Compound, Symmetry, Functional, Formation energy [eV/atom], experimental value
rhombohedral Cu3S8, "R-3, No. 148", DFT (PBEsol), -0.1, -
cubic Cs2Sn2S3, "I2_13, No. 199", r2SCAN+rVV10, -0.9, -
cubic LiPtBi, "F-43m, No. 216", r2SCAN+rVV10, -0.4, -
TiH2, P-62m, DFT (r2SCAN), -0.4, TiH2 (Fm-3m): formation enthalpy -140 kJ/mol
orthorhombic KNaSe3, "Cmc2_1, No. 36", DFT (r2SCAN), -0.8, -
orthorhombic NaAgCrO4, "Pnma, No. 62", r2SCAN+rVV10, -1.6, -
monoclinic Ca3HgO4, "C2/m, No. 12", r2SCAN+rVV10, -2.6, -
cubic lead chloride (PbCl2), "Fm-3m, No. 225", DFT (r2SCAN), -1.4, PbCl2 (PbCl2 type): formation enthalpy -1.24 eV/atom (298 K)
triclinic BaAl2TeI6, "P1, No. 1", r2SCAN+rVV10, -1.1, -
Ba3In2UO9, P-3m1, r2SCAN+rVV10, -2.9, -
YCuAl, P-62m, DFT (r2SCAN), -0.5, -
rhombohedral La3GaN, "R-3c, No. 167", DFT (PBEsol), -0.9, -